{"compound": "LiGe2N3", "space_group": "Cmc21, orthorhombic", "method": "DD-RSH-CAM with spin-orbit coupling", "theoretical band gap [eV]": 5.07, "observed": "band gap 4.16 eV"}
{"compound": "NaGeReO6", "space_group": "P312, trigonal", "method": "HSE06 hybrid DFT", "theoretical band gap [eV]": 2.89}
{"compound": "lead hexafluorozirconate", "space_group": "Cmme, orthorhombic", "method": "HSE06 hybrid DFT", "theoretical band gap [eV]": 6.57}
{"compound": "NbLi2Se2Br", "space_group": "P63/mmc, hexagonal", "method": "HSE06+D3", "theoretical band gap [eV]": 1.69}
{"compound": "Ta2LiS4", "space_group": "P-3m1, trigonal", "method": "r2SCAN meta-GGA", "theoretical band gap [eV]": 0.00}
{"compound": "KCsSe", "space_group": "Pnma, orthorhombic", "method": "HSE06 hybrid DFT", "theoretical band gap [eV]": 2.99}
{"compound": "PaAsTe", "space_group": "I4/mmm, tetragonal", "method": "r2SCAN+rVV10", "theoretical band gap [eV]": 0.00}
{"compound": "Al2PdGd", "space_group": "Cmcm, orthorhombic", "method": "r2SCAN meta-GGA", "theoretical band gap [eV]": 0.00}
{"compound": "SnBa2PoO6", "space_group": "I4/m, tetragonal", "method": "r2SCANh", "theoretical band gap [eV]": 2.69}
{"compound": "Sc5SbS5Cl8", "space_group": "Pm, monoclinic", "method": "HSE06 hybrid DFT", "theoretical band gap [eV]": 2.53}
{"compound": "Cs2TiF6", "space_group": "Fm-3m", "method": "HSE06 hybrid DFT", "theoretical band gap [eV]": 7.35}
{"compound": "cubic perovskite lead metagermanate", "method": "HSE06 with spin-orbit coupling", "theoretical band gap [eV]": 0.83, "observed": "PbGeO3 (phase not stated): optical gap 3.94 eV (powder, nanostructure, flower-like microstructures of nanorods 100-300 nm wide, optical absorption edge)"}
{"compound": "SnCl2F2", "space_group": "Cmce", "method": "r2SCAN+rVV10", "theoretical band gap [eV]": 2.99}
{"compound": "BaGeB2O6", "space_group": "P1, triclinic", "method": "HSE06 hybrid DFT", "theoretical band gap [eV]": 6.47}
{"compound": "VLiN2", "space_group": "Pna21, orthorhombic", "method": "HSE06 hybrid DFT", "theoretical band gap [eV]": 2.28}
{"compound": "MoGaO3", "space_group": "C2/m, monoclinic", "method": "r2SCAN+U+rVV10", "theoretical band gap [eV]": 2.44}